Within HSE06, ordered MgSe<sub>0.5</sub>Te<sub>0.5</sub> (space group P4/mmm, No. 123) (+1.12% shear strain between [100] and [001]) is found to have a mean distance to the nearest neighbour of 2.848 Å, a shortest distance from Te to its first shell of neighbours of 2.848 Å and a longest distance from Te to its first shell of neighbours of 2.859 Å.

intermetallic SrCa<sub>2</sub>LaRh (space group P4/mmm, No. 123) was studied in PET-OMat-S (machine-learned potential), where its bulk modulus equals 28 GPa.

ordered NaSn<sub>0.5</sub>Ge<sub>0.5</sub>Cl<sub>3</sub> (space group R3, No. 146) was studied in PBEsol+D3(BJ), where its calculated band gap equals 3.63 eV.

BiMoN<sub>3</sub> (bismuth molybdenum nitride) (space group Cmcm, No. 63) was studied in r2SCAN (remark: without LO-TO splitting), where its top optical phonon equals 893 cm⁻¹.

Ag1 K3 O2 Rb2 Te1 (space group Pmm2, No. 25) was studied in PBEsol, where its mean electronic relative permittivity equals 3.483 and its long-wavelength refractive index (mean over directions) equals 1.866.

Within HSE06, LiO<sub>8</sub> (lithium oxide) (space group C2, No. 5) (-0.8% biaxial strain in the (001) plane) (remark: doubtful: the k-mesh, or the interpolation on it, may be too coarse) is found to have a density of states within about 0.2 eV of the Fermi level of 0.195 states/eV per atom.

AlPbO<sub>3</sub> (aluminum lead oxide) (space group P-31m, No. 162) was studied in HSE06, where its calculated band gap equals 1.22 eV.

intermetallic ZrMoZn<sub>4</sub> (space group F-43m, No. 216) was studied in SevenNet-0 (machine-learned potential), where its volume equals 15.2 Å³ per atom.

LaAgAs (lanthanum silver arsenide) (space group P6<sub>3</sub>/mmc, No. 194) was studied in PBEsol, where its bulk modulus equals 84 GPa.

ordered Sr<sub>0.5</sub>Ca<sub>0.5</sub>Ge (space group Amm2, No. 38) was studied in PBEsol, where its volume equals 26.0 Å³ per atom.

Within PBEsol, Ge1 Si2 (space group I4<sub>1</sub>/amd, No. 141) (+2.4% biaxial strain in the (001) plane) is found to have a volume of 21.4 Å³ per atom.

intermetallic Ru<sub>3</sub>Ga (space group I4/mmm, No. 139) was studied in PBEsol, where its lowest optical phonon at the zone centre (negative if imaginary) equals 115.4 cm⁻¹.

Within LDA, SrRhCoP<sub>2</sub> (strontium rhodium cobalt phosphide) (space group I-4m2, No. 119) is found to have an energy of formation of -0.96 eV per atom.

Within PBEsol0, Hg1 Pb3 S1 Te3 (space group Amm2, No. 38) is found to have a calculated smallest direct gap of 1.609 eV.

ScAl<sub>2</sub>N<sub>3</sub> (scandium aluminum nitride) (space group I-4m2, No. 119) was studied in TPSS (remark: doubtful: it includes the strain energy of another functional's geometry), where its energy of formation equals -1.44 eV per atom.

Hf2Si (space group I4/mcm) (-2% uniaxial strain along [110]) was studied in r2SCAN, where its lattice constant a equals 6.511 Å, its lattice constant c equals 5.190 Å, its density equals 11.63 g/cm³, its mean distance to the nearest neighbour equals 2.718 Å, its shortest distance from Si to its first shell of neighbours equals 2.595 Å and its longest distance from Si to its first shell of neighbours equals 2.796 Å. Experiment gives unstrained Hf2Si (Al2Cu type, I4/mcm) a = 6.553, c = 5.186 Å. Experiment gives unstrained Hf2Si (tetragonal, I4/mcm) a density of 11.7 g/cm³ (calculated from lattice constants).

FeRh2In (space group P4/mmm) (-1.5% uniaxial strain along [100]) was studied in MACE-MPA-0 (machine-learned potential), where its energy relative to the unstrained cell equals 1.587 meV/atom and its uniaxial stress, positive in tension equals -2.294 GPa.

ordered ZnSnP<sub>0.5</sub>As<sub>1.5</sub> (space group C2, No. 5) was studied in MACE-MPA-0 (machine-learned potential), where its volume equals 25.4 Å³ per atom.

Hf1 S5 Se3 Sn3 (space group R3m, No. 160) was studied in PBEsol, where its lowest optical phonon at the zone centre (negative if imaginary) equals 23.55 cm⁻¹, its mean lattice thermal conductivity at 300 K equals 1.424 W/(m K), its lattice thermal conductivity across the c axis at 300 K equals 1.268 W/(m K), its lattice thermal conductivity along the c axis at 300 K equals 1.736 W/(m K) and its mean lattice thermal conductivity at 300 K with a single isotope of each element equals 1.434 W/(m K).

intermetallic Ni<sub>3</sub>Rh (space group Pm-3m, No. 221) was studied in LDA, where its net moment equals 0.62 μB per atom.

Within HSE06, C5 Hf1 Nb2 Si2 (space group R3m, No. 160) is found to have a density of states within about 0.2 eV of the Fermi level of 0.279 states/eV per atom.

K3Y2LuTe6 (space group C2/m) was studied in r2SCAN+rVV10, where its hole mass (harmonic mean over directions) equals 0.346 m_e and its energy of mixing from KLuTe2 and KYTe2 in the R-3m structure equals 0.743 meV/atom.

Within r2SCAN+SOC, Hf4RhZn (space group P4/mmm) is found to have a volume of 19.0 Å³ per atom.

O4 Si1 Ti1 (space group Pnc2, No. 30) was studied in r2SCAN+D3(BJ)-ATM, where its energy of formation equals -3.07 eV per atom.

Na<sub>2</sub>SnBr<sub>4</sub> (sodium tin bromide) (space group Cmmm, No. 65) was studied in HISS+SOC, where its calculated band gap equals 3.61 eV.

ordered K<sub>0.5</sub>Li<sub>0.5</sub>NbO<sub>3</sub> (space group R3m, No. 160) was studied in r2SCAN+D3(BJ)-ATM, where its volume equals 12.7 Å³ per atom.

Within r2SCAN, ordered Sr<sub>0.75</sub>Ca<sub>0.25</sub>O (space group P-43m, No. 215) is found to have a hole mass (harmonic mean over directions) of 2.477 m_e, a highest zone-centre vibration of the computed cell of 434.1 cm⁻¹ and an energy of mixing from CaO and SrO in the F-43m structure of 9.589 meV/atom.

ordered Hg<sub>0.125</sub>Cd<sub>0.125</sub>Zn<sub>0.75</sub>Se (space group P-42m, No. 111) was studied in PBEsol (remark: without LO-TO splitting), where its top optical phonon equals 228 cm⁻¹.

Cu2SbTe (space group Amm2) was studied in rev-vdW-DF2, where its volume equals 21.7 Å³ per atom.

Within PBEsol, intermetallic V<sub>2</sub>In (space group I4/mmm, No. 139) (remark: without LO-TO splitting) is found to have a top optical phonon of 297 cm⁻¹.

Within r2SCAN, cubic perovskite CsHgF<sub>3</sub> (-3.6% biaxial strain in the (111) plane) is found to have a volume of 18.9 Å³ per atom. Experiment gives unstrained CsHgF3 (Pm-3m) a volume of 19.09 Å³/atom (diffraction).

Within SevenNet-l3i5 (machine-learned potential), CoNiGeSi3 (space group R3m) (+1.6% uniaxial strain along [0001], other dimensions held) is found to have an energy relative to the unstrained cell of 2.057 meV/atom and a uniaxial stress, positive in tension of 2.953 GPa.